First-principles data

Ge4TeSe3 in R3m by r2SCAN+rVV10 -> crystal density 5.56 g/cc, energy relative to the most stable decomposition products 65 meV atom⁻¹, atomization energy per atom 3.49 eV atom⁻¹
Sc8NiCu2 in C2/m by r2SCAN -> crystal density 4.10 g/cc, energy relative to the most stable decomposition products 19 meV atom⁻¹, atomization energy per atom 4.25 eV atom⁻¹, DOS at the Fermi level 0.57 per eV per atom
AsSe2 in C2 by the RPA on parting layers (on PBEsol's orbitals, with r2SCAN+D4's spacing and relaxation) -> ACFDT-RPA exfoliation energy E_exf 16.8 meV Å⁻²
NaPrMo2O8 in I-4, (123) face by r2SCAN -> surface energy γ 0.8 J/m²
Ru4Ir5 in I4/mmm by r2SCAN -> elongation of the equilibrium morphology 1.02, equilibrium morphology flatness 1, average surface energy of the equilibrium crystal shape 2.81 J/m², formation energy ΔE_f for a 5 nm crystallite 0.295 eV atom⁻¹, particle sphericity from the Wulff construction 0.92
Ag3TaS4 in P-43m by r2SCAN -> crystal density 4.67 g/cc, energy relative to the most stable decomposition products -20 meV atom⁻¹, atomization energy per atom 4.12 eV atom⁻¹
ZnHfN2 in Pna21 by r2SCAN -> average volume per atom 13 Å3/atom
Ba3PdSb2 in Pnma by HSE06 -> calculated direct band gap 0.76 eV
Ba2BiSbO6 in R-3, (11-20) face by r2SCAN (remark: may be polar) -> surface energy γ 1.3 J/m²
olivine-type Mg2GeSe4 by evGW0 from r2SCAN -> minimum direct band gap (evGW0) 3.34 eV; vs experiment: band gap = 2.02 eV (orthorhombic, single crystal)
two-layer pseudowollastonite (CaSiO3) in C2/c, neutral silicon vacancy by r2SCAN -> total magnetic moment change ΔM upon vacancy formation 2 μB
Sc5Si4 in Cmce by r2SCAN -> average volume per atom 19 Å3/atom
Pb16Ti7SiO32 in Cm, pH: 7 by a Pourbaix diagram (r2SCAN, with tabulated energies of ions and oxides) -> aqueous decomposition free energy ΔG_pbx at 1.23 V and pH 7 0.15 eV atom⁻¹, proportion of atoms other than O and H forming aqueous or gaseous species at 1.23 V and pH 7 4 %, volume of oxygen-bearing solid decomposition products relative to the original volume at 1.23 V and pH 7 0.9
DyHg3 in P63/mmc by r2SCAN (remark: 4f levels left out) -> calculated band gap 0.0 eV
La4Zn2N in C2/m, (20-1) face by r2SCAN -> N adsorption energy (r2SCAN) -2.60 eV
KBaPS4 in Pnma by HSE06 -> calculated band gap 3.5 eV
Ca2CuO2Br2 in I4/mmm by r2SCAN+rVV10 -> elongation of the equilibrium morphology 1, equilibrium morphology flatness 5.57, Wulff area fraction of the main facet family 72 %, average surface energy of the equilibrium crystal shape 0.35 J/m², formation energy ΔE_f for a 5 nm crystallite -2.121 eV atom⁻¹, relative area of the {001} form in the equilibrium morphology 71.7 %
Ta3C in R-3m, (10-14) face by r2SCAN -> surface energy γ 2.6 J/m²
Ta11NiSi24 in C2, (010) face, no spin by r2SCAN -> surface energy γ 2.1 J/m²
Zr5CN4 in R-3m, temperature: 1600 by PET-MAD, by classical dynamics at 300 K -> linear thermal expansion coefficient at 300 K from molecular dynamics with a universal interatomic potential 8.4 ppm/K
Sc4TaN5 in C2/m by r2SCAN+rVV10 -> formation energy -2.1 eV atom⁻¹
BeGeSb2 in I-42d, interstitial H by the study of a defect (r2SCAN+rVV10, against HSE06's band edges) -> energy of formation of the defect with the Fermi energy at the gap centre, in the growth limit that favours it 1.96 eV
GdThTe6 in Pm by HSE06 -> calculated band gap 0.0 eV
ZnNi7Al16O32 in Cm by r2SCAN+U -> largest local moment 1.67 μB, μ_0M 0.04 T, min(E_non-FM) − E_FM -2 meV per magnetic atom
ZnGaAlO4 in Imma, Mg on Ga's site by the study of a defect (r2SCAN, against HSE06's band edges, with one trapped carrier's self-interaction removed) -> energy of formation of the defect with the Fermi energy at the gap centre, in the growth limit that favours it 0.18 eV
Zn3BeTe4 in P-43m by G0W0@r2SCAN (with r2SCAN's spin-orbit coupling added) -> calculated G0W0+SOC direct band gap 2.88 eV, calculated difference between the direct and fundamental band gaps (G0W0+SOC) 0.00 eV
SrMg3Cr8F48 in P-1 by r2SCAN+U+rVV10 -> formation energy -2.6 eV atom⁻¹
ScZr2Si2 in P4/mbm, (201) face by r2SCAN+rVV10 -> surface energy γ 2.0 J/m²
Sc4CP2 in Pbam by r2SCAN -> formation energy -1.2 eV atom⁻¹
Co2Si-type Pd2Sn by r2SCAN -> average volume per atom 17 Å3/atom
CoPd3 in Pnma by r2SCAN -> shear modulus G 56 GPa, elastic modulus (E) 152 GPa
Ga7Sb(BF4)8 in I-42m by HSE06 -> calculated direct band gap 1.93 eV, calculated band gap including spin-orbit coupling 1.97 eV